monoclinic Cs2Rb2AuI2Cl (P2/m)
functional: AM05
computed band gap: 3.43 eV

trigonal Ga6NP2As3 (P3m1)
functional: DFT (r2SCAN)
formation energy: -0.34 eV/atom

monoclinic Cu2CdSiO4 (C2/m)
functional: hybrid DFT (HSE06)
formation energy: -1.39 eV/atom

monoclinic Ta2Se3 (P21/m)
functional: DFT (LDA)
volume: 19.0 Å³/atom

orthorhombic VPd (Pmma)
functional: RPA@r2SCAN
remark: doubtful: it includes the strain energy of another functional's geometry
formation energy: -0.24 eV/atom

tetragonal B2PAs (P-4m2), ε_biax = +1.5% in the (100) plane
functional: hybrid DFT (HSE06)
computed smallest direct gap: 1.871 eV
energy relative to the unstrained cell: 7.164 meV/atom
mean in-plane stress, positive in tension: 5.948 GPa

quaternary Heusler MnCoNiSn
functional: hybrid DFT (HSE06)
density of states within about 0.2 eV of the Fermi level: 0.164 states/eV per atom
spin polarisation near the Fermi level: 50.25 %
largest spin moment on one atom: 4.121 μB

NbZn2Ag (P4/mmm)
functional: r2SCAN+SOC
density of states within about 0.2 eV of the Fermi level: 0.364 states/eV per atom
mean Fermi velocity: 6.301 10⁵ m/s

YAlGa (P-6m2), on the lattice of YAlSi
functional: GAM
remark: doubtful: it relaxed to a cell whose proportions differ from the given one's by over 8%
density of states within about 0.2 eV of the Fermi level: 0.339 states/eV per atom
mean Fermi velocity: 7.225 10⁵ m/s
Drude plasma energy (mean over directions): 5.087 eV
Drude plasma energy (in the basal plane): 4.628 eV
Drude plasma energy (along c): 5.900 eV
resistivity times mean free path, ρλ (mean over directions): 14.06 10⁻¹⁶ Ω m²

monoclinic SrTaP2O8 (C2/m), ε_biax = -2% in the (001) plane
functional: DFT (LDA)
density of states within about 0.4 eV of the Fermi level: 0.414 states/eV per atom

Cs2PtC2 (P-3m1)
functional: DFT (PBEsol)
formation energy: -0.05 eV/atom

rhombohedral RbYS2 (R-3m), at 2 GPa
functional: DFT (LDA)
volume: 24.7 Å³/atom
measured: RbYS2 (R-3m) at ambient pressure: volume = 26.95 Å³/atom (302 K, diffraction)

rhombohedral Cu8SF6 (R-3)
functional: r2SCAN+D4
volume: 11.9 Å³/atom

tetragonal CaMg2H6 (P4/mmm), (110)-plane biaxial strain: +2.4%, cell clamped out of plane
functional: r2SCAN+D3(BJ)-ATM
static dielectric constant: 13.8

tetragonal SrAgO2 (P4/mmm), uniaxially strained by -0.8% along [001]
functional: DFT (LDA)
lowest optical phonon at the zone centre (negative if imaginary): 83.06 cm⁻¹

rhombohedral Co2NiGe2 (R3m)
functional: DFT (r2SCAN)
density: 9.085 g/cm³
mean distance to the nearest neighbour: 2.350 Å
lattice constant a: 3.879 Å
lattice constant c: 13.54 Å
mean distance from the Ge site to its 14 nearest neighbours: 2.656 Å